Simulation summary

| formula | symmetry | case | theory | remark | magnetization M [μB per atom] | experimental value |
|---|---|---|---|---|---|---|
| Nb₅CoZn₄ | P4/mmm | - | DFT (LDA) | doubtful | 0.00 | - |
| HfMoSn₂Se₈ | C2/m | - | DFT-HSE06 | - | 0.16 | - |
| rhodochrosite (MnCO₃) | R3̄c | uniaxially strained by +1% along [0001] | DFT (LDA) | - | 0.00 | - |
| VCl₃ | C2/m | - | rVV10 | - | 0.50 | - |
| AsNiO₃ | Pnma | - | DFT-r2SCAN | not the ground state | 0.28 | - |
| LuFe₄Zn₈ | Fmm2 | - | DFT-PBE | - | 0.00 | - |
| Hf₂Ru₃N₅ | I4/mmm | keeping the Hf₂Ti₃N₅ lattice | DFT-PBEsol | - | 0.10 | - |
| Fe₃Sn | P6₃/mmc | - | DFT-HSE06 | - | 2.19 | net moment = 1.7 μB/atom (at 2 K, by SQUID magnetometry, on a single crystal) |
| Ag2FeCuP2O8 | P-4 | -1.5% uniaxial strain along [001] | DFT-r2SCAN | - | 0.36 | - |
| RhNi₃ | Pmmn | - | PBEsol+SOC | - | 0.73 | - |
| Cu₂GaTiS₄ | I4̄ | - | DFT-r2SCAN | - | 0.12 | - |
| Fe2PtAgNi4 | P4/mmm | - | DFT-PBEsol | - | 1.11 | - |